Calculated properties

DFT (PBE) predicts that the (100) surface of PtCuAl4 (I422) (9.2 Å film) has a density of states within about 0.2 eV of the Fermi energy of 0.318 states/eV per atom.
SCC-DFTB (tight binding) gives substitutional Si (Si_{Ag}) in hcp Ag (P63/mmc) (1 of 36 replaced) a density of states within about 0.4 eV of the Fermi energy of 0.348 states/eV per atom.
r2SCAN+SOC predicts that the (10-10) surface plane of ordered Ta0.5Nb0.5C (P-3m1) (16.2 Å thick) (remark: doubtful: it includes the strain energy of another functional's geometry) has a specific surface energy of 2.15 J/m2.
PET-OMAD-S (machine-learned potential) predicts that an atomically thin sheet of In3Ga3Se2STe3 (remark: doubtful: the cell and its end members may not have kept one structure) has an enthalpy of mixing from the two-dimensional end members InGaSeTe and InGaSTe of the same structure type of -2.118 meV per atom.
DFT (PBEsol) gives BaMg4Y (P-6m2) a volume of 28.5 Å³/atom.
DFT (PBEsol) predicts that rock-salt CrN (Fm-3m) (remark: not the ground state) has a lattice constant a of 4.058 Å, a D_calc of 6.560 g/cm3, a mean nearest-neighbour distance of 2.029 Å and a shortest interatomic contact of 2.029 Å. Measurements on it find a = 4.15 Å (cubic, 298 K) and a density of 6.1 g/cm³ (NaCl type, X-ray density, X-ray powder diffraction).
DFT (PBE) predicts that a neutral As-on-Cd antisite defect (As_{Cd}) in ordered CdSnAs0.5P1.5 (C2) (32-atom simulation cell) (remark: doubtful) has a total spin moment per cell of 0.231 Bohr magnetons and a largest on-site spin moment of 0.025 Bohr magnetons.
r2SCAN meta-GGA gives the (010) surface plane of TiMo2 (Fmmm) (4.6 Å thick) a work function φ of 4.53 eV.
MACE-MPA-0 (machine-learned potential) predicts that TiSb2 (I4/mcm) has a volume of 21.5 Å³/atom. In the lab, TiSb2 (I4/mcm) shows a volume of 21.42 Å³/atom (293 K, diffraction).
HSE06@PBE gives an atomically thin sheet of BiSbSeTe2 (C2/m) (N = 2 layers) a conduction band minimum below the vacuum level of 4.31 eV.
r2SCAN+D3(BJ)+SOC gives the (010) surface plane of In3Sn (Cm) (5.5 Å thick) a density of states within about 0.2 eV of the Fermi energy of 0.684 states/eV per atom.
GFN1-xTB (tight binding) predicts that a neutral Mo-site vacancy (V_{Mo}) in MoSi4C5 (P3m1) (40-atom simulation cell) has a density of states within about 0.4 eV of the Fermi energy of 0.252 states/eV per atom.
DFT (PBE) predicts that Cs2FeCdC6N6 (Fm-3m) has a lattice constant a of 10.81 Å.
DFT (PBEsol) predicts that a neutral Si-site vacancy (V_{Si}) (4-fold site) in SiC (C2/m) (Si-rich limit, 48-atom supercell) has a formation energy of 2.33 eV.
PBE+D3(BJ) gives the (111) surface plane of bcc In (14.3 Å thick) (remark: doubtful) a density of states within about 0.2 eV of the Fermi energy of 0.428 states/eV per atom.
HSE06@PBE predicts that the (11-20) surface plane of ordered In0.5Al0.5Sb (P3m1) (6.7 Å thick) has a conduction band minimum below the vacuum level of 4.20 eV.
SevenNet-l3i5+D3(BJ) (machine-learned potential) gives ordered SrSe0.25S0.75 (Pm-3m) a bulk modulus K of 50 GPa.
PET-OMat-S (machine-learned potential) gives substitutional vanadium on the Si site (site 3 of 4) in ordered Sn0.1875Si0.3125Ge0.5 (Pmm2) (1 of 10 replaced) a substitutional energy of 1.74 eV.
r2SCAN meta-GGA gives Ge2SiN4 (R3m) (remark: doubtful: it includes the strain energy of another functional's geometry) a formation enthalpy of -0.36 eV atom⁻¹.
PET-OMat-S+D3(BJ) (machine-learned potential) predicts that ordered GaTe0.25Se0.5S0.25 (P3m1) has a volume of 25.0 Å³/atom.
DFT (PBEsol) gives substitutional N on the O site (N_{O}) (site 2 of 3) in Ru3PtO8 (Cmmm) (12.5% N-doped) a lattice constant a of 6.352 Å, a b lattice parameter of 6.369 Å, a unit-cell parameter c of 6.203 Å, a mean dopant-site bond length (CN = 3) of 1.907 Å and a relative change in volume per atom of 0.263 %.
BLYP predicts that the (110) surface of zircon-type LuVO4 (I41/amd) (10.0 Å film) has a conduction band minimum below the vacuum level of 4.52 eV.
PET-OMat-S (machine-learned potential) gives TiMoCS (P-6m2) a volume of 12.6 Å³/atom.
WC predicts that the (0001) surface of hcp Ni (P63/mmc) (8.0 Å film) has a density of states within about 0.2 eV of the Fermi energy of 1.976 states/eV per atom, a spin polarization near the Fermi level of -82.41 % and a largest on-site spin moment of 0.695 Bohr magnetons.